Simulation summary

At the PBE level, InAlN2 in P3m1 shows a CBM effective mass of 0.16 m_0. In the lab, ZnS (P63mc) at ambient pressure shows an electron mass of 0.28 m_e (experimental value quoted from Madelung's 1992 compilation). At the mBJ level, wurtzite ZnS in P63mc (at 10 GPa) shows a CBM effective mass of 0.28 m_0.